formula, symmetry, case, method, remark, result, measured
ordered Zn0.75Cd0.25Se, Cm, -, Stillinger-Weber (force field), -, mixing enthalpy with respect to P63mc CdSe and P63mc ZnSe 11.90 meV per atom, -
wurtzite MgS, P63mc, -, r2SCAN meta-GGA, -, computed minimum direct energy gap 4.144 eV, -
Sc2TiB6, R-3m, -, PET-OMAD-S (machine-learned potential), -, Voigt–Reuss–Hill shear modulus 201.0 GPa; VRH-averaged elastic modulus E 451.9 GPa; maximum zone-centre vibrational frequency of the computational cell 826.8 1/cm; mixing enthalpy with respect to P6/mmm TiB2 and P6/mmm ScB2 1.997 meV per atom; Poisson's ratio (Voigt–Reuss–Hill average) 0.124; longitudinal acoustic velocity (polycrystalline average) 10.80 km s⁻¹, -
NaN3, R-3m, at 7.5 GPa, mBJ, -, mh* (harmonic average over directions) 2.124 m₀, -
anti-NiAs-type NbN, -, P = 12 GPa, RPBE, -, average volume per atom 10.7 Å^3/atom, NbN (P63/mmc) at ambient pressure: volume = 10.55 Å³/atom (diffraction)
L12 TiAl3, Pm-3m, -, DFT (PBEsol), -, average volume per atom 15.4 Å^3/atom, -
rock-salt ScN, -, -, DFT (PBEsol), -, K0 214 GPa, "bulk modulus = 221 GPa (powder, synchrotron XRD in a diamond anvil cell to 53.9 GPa)"
AlBNP, R3m, -, SCAN, doubtful: it includes the strain energy of another functional's geometry, ΔHf -0.92 eV atom⁻¹, -
InAlN2, P3m1, -, GW (G0W0@PBE), -, computed minimum direct energy gap 1.855 eV, "Al0.5In0.5N (alloy, wurtzite, P63mc): optical gap = 2.56 eV (film, sputtered on sapphire, degenerate n-type 10^20-10^21 cm-3, Burstein-Moss shifted)"
NaCl, -, -, DFT (PBEsol), -, mh* (harmonic average over directions) 1.241 m₀; Voigt–Reuss–Hill shear modulus 15.63 GPa; VRH-averaged elastic modulus E 39.28 GPa; elastic constant C11 57.67 GPa; elastic constant C12 11.54 GPa; elastic constant C44 11.99 GPa, "shear modulus = 14.8 GPa (isotropic-solid value), Young's modulus = 40 GPa (rock salt), C11 = 49.1 GPa (cubic, single crystal, 298 K, adiabatic), C12 = 12.8 GPa (293 K), C44 = 13.3 GPa (single crystal, 295 K)"
cubic Mg2Sn, -, P = 2 GPa, MACE-MPA-0 (machine-learned potential), -, average volume per atom 24.9 Å^3/atom, Mg2Sn (Fm-3m) at ambient pressure: volume = 25.73 Å³/atom (diffraction)
NaNCO, R3m, +1.2% isotropic strain within the (0001) plane, WC, -, average volume per atom 14.7 Å^3/atom, unstrained NaNCO (R3m): volume = 13.93 Å³/atom (diffraction)
NbTi3N4, Cmmm, on the lattice of HfTi3N4, DFT (PBEsol), -, average nearest-neighbour interatomic distance 2.128 Å; average distance from the Nb site to its 6 nearest neighbors 2.181 Å, -
Pt, Fm-3m, -1.2% biaxial strain in the (001) plane, DFT (PBEsol), -, phonon-limited in-plane resistivity ρab at 300 K 7.878 μΩ-cm; phonon contribution to the c-axis resistivity at 300 K 7.673 μΩ-cm; electron-phonon mass enhancement parameter λ 0.535; electron mean free path λ (300 K) 6.070 nm, "unstrained Pt (Fm-3m): resistivity = 9.8 μΩ cm (293 K, conductivity), electron–phonon coupling constant = 0.6 (empirical, from tunnelling, Tc and specific heat); unstrained Pt (fcc, Fm-3m): resistivity = 9.81 μΩ cm (273 K)"
CsBr, Fm-3m, using the CsI cell parameters, r2SCAN meta-GGA, doubtful, mh* (harmonic average over directions) 2.034 m₀, -
SrSnTe2, P4/mmm, -, DFT (PBEsol), -, Debye temperature (elastic) 197.8 K, -
PtAu, R-3m, -, AM05, -, average DOS within approximately ±0.2 eV of the Fermi level 0.580 states/eV per atom; mean magnitude of the group velocity on the Fermi surface 6.416 10⁵ m/s, -
hcp Zn, P63/mmc, P = 20 GPa, r2SCAN meta-GGA, -, ρ(300 K) 4.4 μΩ-cm, "Zn (hcp, P63/mmc) at ambient pressure: resistivity = 6.1 μΩ cm (293 K)"
Li3Ca, Pm-3m, -, PET-OMAD-S (machine-learned potential), -, average volume per atom 26.2 Å^3/atom, -
Nb, -, -, PET-OMat-S (machine-learned potential), -, average volume per atom 18.3 Å^3/atom, volume = 17.98 Å³/atom (diffraction)
cubic ReO3, -, -3% isotropic strain within the (111) plane, r2SCAN meta-GGA, -, average volume per atom 12.8 Å^3/atom, unstrained ReO3 (Pm-3m): volume = 13.02 Å³/atom (diffraction)
rhombohedral Ni3Se2, R32, -, DFT (PBEsol), -, elastic constant C33 204.2 GPa; elastic constant C44 52.17 GPa; Poisson's ratio (Voigt–Reuss–Hill average) 0.312; longitudinal acoustic velocity (polycrystalline average) 5.066 km s⁻¹; vt (polycrystal) 2.646 km s⁻¹; Debye temperature (elastic) 361.1 K, -
Ta2VNbC2, P3m1, -, r2SCAN meta-GGA, -, average DOS within approximately ±0.2 eV of the Fermi level 0.310 states/eV per atom; Voigt–Reuss–Hill shear modulus 130.0 GPa; VRH-averaged elastic modulus E 332.2 GPa; elastic constant C11 465.0 GPa; elastic constant C12 152.7 GPa; elastic constant C13 133.7 GPa, -
ScAuGe, P63mc, -, DFT (PBE), -, average volume per atom 19.0 Å^3/atom, volume = 18.34 Å³/atom (diffraction)
KLaS2, R-3m, -, HSE06@PBE, -, computed minimum direct energy gap 3.843 eV, -
MgO, -, -1.5% isotropic strain within the (001) plane, rigid-ion Morse (force field), -, elastic strain energy 4.662 meV per atom; avg. in-plane stress (+ = tension) -5.427 GPa, -
γ-TiAl, P4/mmm, -, DFT (PBEsol), -, "average DOS within approximately ±0.2 eV of the Fermi level 0.907 states/eV per atom; mean magnitude of the group velocity on the Fermi surface 3.679 10⁵ m/s; polarization-averaged intraband plasma energy 4.914 eV; basal-plane Drude plasma energy ħω_p 5.083 eV; intraband plasma energy for polarisation parallel to the c axis 4.559 eV; bulk resistivity × MFP, directional mean 8.675 10⁻¹⁶ Ω m²", -
NbW, Cmme, -, vdW-DF, -, average volume per atom 17.5 Å^3/atom, -
antifluorite Li2Se, -, P = 8 GPa, r2SCAN+SOC, -, computed band gap 3.18 eV, -
ZnO, -, P = 2.5 GPa, Tersoff (force field), -, average volume per atom 11.6 Å^3/atom, "ZnO (P63mc) at ambient pressure: volume = 11.90 Å³/atom (293 K, diffraction)"
AgCuSn2, P3m1, -, r2SCAN+SOC, doubtful: it includes the strain energy of another functional's geometry, ΔHf 0.28 eV atom⁻¹, -
GaAl2P2As, I-4m2, -, BLYP+D3, -, K0 72 GPa, -